Computed values

formula & space group & system & functional & remark & result & measured \\
\hline
ordered GeZr$_{0.5}$Ti$_{0.5}$O$_3$ & Fm$\bar{3}$m & - & HSEsol & - & calculated band gap 2.69 eV & - \\
MgCd4SSe4 & Imm2 & - & PET-MAD-S 1.6+D3(BJ) (machine-learned potential) & - & ΔE$_f$ -0.92 eV/atom & - \\
HfWO$_4$ & P4/mmm & - & MACE-MPA-0 (machine-learned potential) & - & bulk modulus B$_0$ 276 GPa & - \\
ordered GaTe$_{0.25}$Se$_{0.5}$S$_{0.25}$ & P3m1 & 12% unlike-species pairs, P3m1 ordering & MACE-MPA-0+D3(BJ) (machine-learned potential) & - & bulk modulus B$_0$ 31 GPa & - \\
SnCd$_3$Se$_2$Te$_2$ & P4mm & - & DFT-LDA & - & DOS near E$_F$ (about ±0.2 eV) 0.265 states/eV per atom & - \\
Mo$_2$RhNiAl$_4$ & R$\bar{3}$m & at a pressure of 4 GPa & DFT (PBE) & - & average volume per atom 13.8 Å3/atom & - \\
TiO$_2$-II & Pbcn & - & SevenNet-0 (machine-learned potential) & - & ΔE$_f$ -3.07 eV/atom & TiO2 (rutile, P42/mnm): formation enthalpy = -944 kJ/mol (298 K) \\
Sn$_3$S$_4$Se$_2$ & - & nanosheet, +1.5% in-plane uniaxial strain perpendicular to the shortest lattice vector & PBE+D3 & - & hole eff. mass (directional harmonic avg.) 0.405 m₀ & - \\
ordered Mg$_{0.4}$Cd$_{0.2}$Zn$_{0.4}$O & R3m & - & SevenNet-0+D3(BJ) (machine-learned potential) & - & Voigt–Reuss–Hill shear modulus 31.54 GPa; isotropic Young's modulus in the Voigt–Reuss–Hill (VRH) scheme 86.96 GPa; c$_{11}$ 172.7 GPa; c$_{12}$ 89.97 GPa; c$_{13}$ 84.61 GPa; c$_{33}$ 214.3 GPa & - \\
NaBiS$_2$ & I4$_1$/amd & - & DFT (PBEsol) & - & conduction-band effective mass 0.14 m₀ & - \\
Ni$_3$Cu$_3$InSn & Pmm2 & - & DFT (PBEsol) & - & average volume per atom 14.5 Å3/atom & - \\
PdIn & Pm-3m & at 10 GPa & DFT (PBE) & - & DOS near E$_F$ (about ±0.2 eV) 0.334 states/eV per atom; average electron speed at the Fermi level 10.75 10⁵ m/s & - \\
Hf$_2$SnO$_6$ & P$\bar{3}$m1 & same cell size and shape as Hf$_2$TiO$_6$ & DFT (PBE) & - & calculated band gap 3.26 eV & - \\
Pb$_3$Si$_2$C & I$\bar{4}$m2 & - & SevenNet-l3i5 (machine-learned potential) & - & average volume per atom 27.3 Å3/atom & - \\
In2GaAsSb2 & P3m1 & at 1.5 GPa & RPBE & without LO-TO splitting & highest phonon wavenumber at q = 0 (without LO–TO splitting) 204 cm^-1 & - \\
HfSi$_2$N$_4$ & Pm & uniaxial strain ∥ [010]: -3% & DFT-LDA & - & lattice parameter a 7.735 angstrom; b-axis lattice constant 2.952 angstrom; unit cell dimension c 7.800 angstrom; D$_{calc}$ 5.930 g cm⁻³; mean nearest-neighbour (NN) spacing 1.774 angstrom; min. Si–1NN distance 1.697 angstrom & - \\
IrNiGe2 & Pmn21 & - & revPBE & doubtful & DOS near E$_F$ (about ±0.2 eV) 0.191 states/eV per atom & - \\
AgPd$_2$AuIn$_2$ & P3m1 & under biaxial strain of +1.6% in the (11$\bar{2}$0) plane, other dimensions fixed & DFT (PBEsol) & - & DOS near E$_F$ (about ±0.2 eV) 0.397 states/eV per atom; strain energy E$_s$ 7.767 meV per atom; mean in-plane stress σ$_∥$ (positive = tensile) 4.315 GPa & - \\
SnSe & - & sheet & revPBE & without LO-TO splitting & highest phonon wavenumber at q = 0 (without LO–TO splitting) 193 cm^-1 & - \\
GaAl2N3 & P3m1 & - & PBE0@PBE & - & calculated band gap 4.80 eV & GaAl2N3 (alloy, P63mc): band gap = 4.87 eV (film, optical transmittance and reflectance) \\
LaB$_6$ & Pm$\bar{3}$m & at a pressure of 7.5 GPa & PET-MAD-S 1.6 (machine-learned potential) & - & average volume per atom 9.8 Å3/atom & LaB6 (Pm-3m) at ambient pressure: volume = 10.26 Å³/atom (diffraction) \\
Hf$_2$NiCu & Amm2 & under biaxial strain of -0.5% in the (001) plane & SevenNet-0 (machine-learned potential) & - & strain energy E$_s$ 0.225 meV per atom; mean in-plane stress σ$_∥$ (positive = tensile) -0.437 GPa & - \\
MgCdW2O6 & Pmn21 & - & PET-OMAD-S (machine-learned potential) & - & Voigt–Reuss–Hill shear modulus 84.84 GPa; isotropic Young's modulus in the Voigt–Reuss–Hill (VRH) scheme 223.7 GPa; ν$_H$ 0.318; v$_L$ (polycrystal) 5.866 km s⁻¹; speed of sound (shear waves, polycrystal) 3.029 km s⁻¹; Debye temperature from elastic constants 457.0 K & - \\
ordered Sc$_{0.6}$Ga$_{0.4}$N & I4/mmm & - & DFT (PBE) & - & D$_{calc}$ 5.260 g cm⁻³; mean nearest-neighbour (NN) spacing 2.110 angstrom; lattice parameter a 3.168 angstrom; unit cell dimension c 21.66 angstrom; ⟨d⟩ from the Ga site to its 6 NNs 2.184 angstrom & - \\